Calculations on lonsdaleite-type Sn with optB88-vdW (remark: without LO-TO splitting) yield a highest phonon wavenumber at q = 0 (without LO–TO splitting) of 184 cm-1. When Sn (β-Sn, I41/amd) is measured, the highest zone-centre phonon is 126.6 cm⁻¹ (Γ5 mode, zero-pressure value of fit to pressure data, Raman spectroscopy). Calculations on CdSnGe2O7 (space group C2) (+2% uniaxial strain along [100], other dimensions held) with PBEsol yield a hole conductivity effective mass (directional harmonic mean) of 2.618 mₑ, an energy relative to the unstrained structure of 2.813 meV/atom and an applied uniaxial stress (σ > 0 for tension) of 3.846 GPa. Calculations on AuBiS₂ (space group #156) with r2SCAN (remark: doubtful: it includes the strain energy of another functional's geometry) yield a ΔH_f of 0.01 eV atom⁻¹. Calculations on GaAl₃As₄ (space group #38) ([100] axis strained uniaxially by -1.5%) with CHGNet 0.3.0 (machine-learned potential) yield an energy relative to the unstrained structure of 0.396 meV/atom and an applied uniaxial stress (σ > 0 for tension) of -0.435 GPa. With PET-OMat-S (machine-learned potential), we obtain for Co₃NiSi₈ (space group #139) (biaxial ε_∥ = +1%, (001) plane) an energy relative to the unstrained structure of 1.527 meV/atom and a ⟨σ_∥⟩ (tension positive) of 1.873 GPa. With r2SCAN, we obtain for B2 LaMg (space group Pm-3m) a D(E) averaged from about 0.2 eV below to about 0.2 eV above E_F of 1.037 states/eV per atom and a ⟨v_F⟩ of 3.515 10⁵ m/s. With PBE, we obtain for CaMgF₄ (space group #123) (biaxial ε_∥ = +2%, (100) plane) a volume of 12.4 Å3/atom. Calculations on MnCoPdNi (space group #25) with RPBE yield a net magnetization of 1.55 Bohr magnetons per atom. Calculations on an atomically thin sheet of WZrS₄ (keeping the WMoS₄ lattice) with PBE yield an average nearest-neighbor distance ⟨d_NN⟩ of 2.430 Å, an out-of-plane distance between the outermost atoms of 3.383 Å and a ⟨d⟩ from the Zr site to its 6 NNs of 2.509 Å. Calculations on RuNiGaAl (space group P4mm) (-2% biaxial strain in the (001) plane) with PBEsol yield a strain component in the direction normal to (001) of 1.919 %. Calculations on SnSi3C2Ge2 (space group P3m1) with rVV10 yield a volume of 16.7 Å3/atom. With PBE+D3(BJ), we obtain for RuSe2 (space group P-3m1) a volume of 18.8 Å3/atom. In experiments on RuSe2 (Pa-3), the volume is 17.42 Å³/atom (diffraction). Calculations on CuO2 (space group P42/mnm) with PBE yield a crystal density of 5.371 g cm⁻³, an average nearest-neighbor distance ⟨d_NN⟩ of 1.915 Å, a lattice parameter a of 4.445 Å, a cell parameter along the c axis of 2.990 Å and a minimum Cu–neighbor distance d_min of 1.915 Å. Calculations on TaVF (space group Cm) (+3% biaxial strain in the (001) plane, other dimensions held) with RPBE yield a D(E) averaged from about 0.2 eV below to about 0.2 eV above E_F of 0.658 states/eV per atom and a ⟨v_F⟩ of 3.195 10⁵ m/s. With PBEsol, we obtain for A-La₂O₃ (remark: doubtful) a hole conductivity effective mass (directional harmonic mean) of 1.976 mₑ. Calculations on Ca₃WO₆ (space group #148) with HSE06@PBE yield a calculated direct gap E_g,dir of 5.220 eV. With r2SCAN, we obtain for YAg₂ (space group #191) a volume of 21.9 Å3/atom. Calculations on Lu2CdSe4 (space group Fd-3m) (+1.5% biaxial strain in the (110) plane, other dimensions held) with HSE06@PBE yield a calculated energy gap of 1.45 eV. Calculations on SnReSSe₃ (space group #156) with LDA yield a D(E) averaged from about 0.2 eV below to about 0.2 eV above E_F of 0.579 states/eV per atom. With PBE+U, we obtain for K3Mn2F7 (space group I4/mmm) a calculated E_CBM − E_VBM over the mesh k-points only (may exceed the true E_g, taken as 0 if below 0.1 eV) of 3.86 eV. Calculations on B₄N₃P (space group #156) with LDA yield a D(E) averaged from about 0.2 eV below to about 0.2 eV above E_F of 0.070 states/eV per atom. With PBEsol, we obtain for Ti₂CdN₂ (space group #99) (under 10 GPa pressure) a D(E) averaged from about 0.2 eV below to about 0.2 eV above E_F of 0.432 states/eV per atom. With LAK, we obtain for RuFe (space group Cmmm) (remark: doubtful: it includes the strain energy of another functional's geometry) a ΔH_f of 0.06 eV atom⁻¹. Calculations on MgZnTe2 (space group P3m1) with PBE+D3 yield a hole conductivity effective mass (directional harmonic mean) of 0.309 mₑ. With GW (G0W0 from PBEsol), we obtain for AgAlO₂ (space group #194) ((0001)-plane biaxial strain: +1.5%, cell clamped out of plane) a calculated energy gap of 2.74 eV. Measurements on unstrained AgAlO2 (β, cristobalite type) find a band gap of 2.83 eV. With HSE06@PBE, we obtain for Cd₂SeTe (space group #160) ((0001)-plane biaxial strain: +2%, cell clamped out of plane) a calculated direct gap E_g,dir of 0.735 eV. With PBE, we obtain for Co2NiIn (space group I4/mmm) (+1.2% biaxial strain in the (001) plane) a D(E) averaged from about 0.2 eV below to about 0.2 eV above E_F of 1.319 states/eV per atom, a ⟨v_F⟩ of 2.215 10⁵ m/s, a spin polarisation near the Fermi level of -73.62 %, a largest local spin magnetic moment μ_spin of 1.426 μ_B, an energy relative to the unstrained structure of 1.998 meV/atom and a ⟨σ_∥⟩ (tension positive) of 1.911 GPa. With PBEsol, we obtain for 2H-SiC (space group #186) (biaxial ε_∥ = -2%, (11-20) plane) (remark: without LO-TO splitting) a highest phonon wavenumber at q = 0 (without LO–TO splitting) of 868 cm-1. In the lab, unstrained SiC (3-layer polytype, F-43m) shows a highest zone-centre phonon of 795 cm⁻¹ (Raman). Calculations on Na₆Cl₅I (space group #65) (biaxial ε_∥ = +1%, (001) plane) with PBEsol (remark: doubtful) yield a hole conductivity effective mass (directional harmonic mean) of 1.276 mₑ. With PBE, we obtain for Al3InP4 (space group Amm2) (+2.25% uniaxial strain along [100]) (remark: without LO-TO splitting) a highest phonon wavenumber at q = 0 (without LO–TO splitting) of 420 cm-1. With PBEsol, we obtain for antiperovskite ErRh₃C a lattice parameter a of 4.113 Å, a crystal density of 11.64 g cm⁻³ and an average nearest-neighbor distance ⟨d_NN⟩ of 2.227 Å. Calculations on CuAu-ordered GaAlAs₂ with GW (G0W0 from PBE) yield a calculated energy gap of 1.35 eV.